Cu2NiSn (R3m), at 10 GPa by PET-OMat-S (machine-learned potential) => atomic volume 13 Å3/atom [expt.: Cu2NiSn (Fm-3m) at ambient pressure: volume = 13.26 Å³/atom (diffraction)]
Pt5AgSe (P4/mmm) by HSE06 => computed band-gap energy 0.0 eV
PdNi2In (I-4m2) by AM05 (remark: doubtful: it includes the strain energy of another functional's geometry) => formation energy from the elements -0.1 eV/atom
CeSF (P6_3/mmc) by PBEsol+SOC => net magnetization 0.3 μB/atom
C3Br3N3 (C2/c) by LDA (remark: doubtful: it includes the strain energy of another functional's geometry) => formation energy from the elements -0.1 eV/atom [expt.: CNBr (Pmmn): formation enthalpy = 33.58 kcal/mol (298 K)]
NaGaPH (P6_3mc) by SevenNet-l3i5 (machine-learned potential) => Hill shear modulus 23.35 GPa, Hill-averaged Young's modulus 59.36 GPa, single-crystal elastic constant C11 97.83 GPa, single-crystal elastic constant C12 36.75 GPa, single-crystal elastic constant C13 20.08 GPa, single-crystal elastic constant C33 58.17 GPa
Cs2NaP (P63/mmc) by vdW-DF3-opt2 => frequency of the lowest Γ-point optical mode (negative values denote imaginary frequencies) 33.46 cm^-1
Ru3Ni (Pmm2) by MACE-MPA-0 (machine-learned potential) (remark: without LO-TO splitting) => maximum zone-center phonon frequency (no LO-TO splitting) 203 cm^-1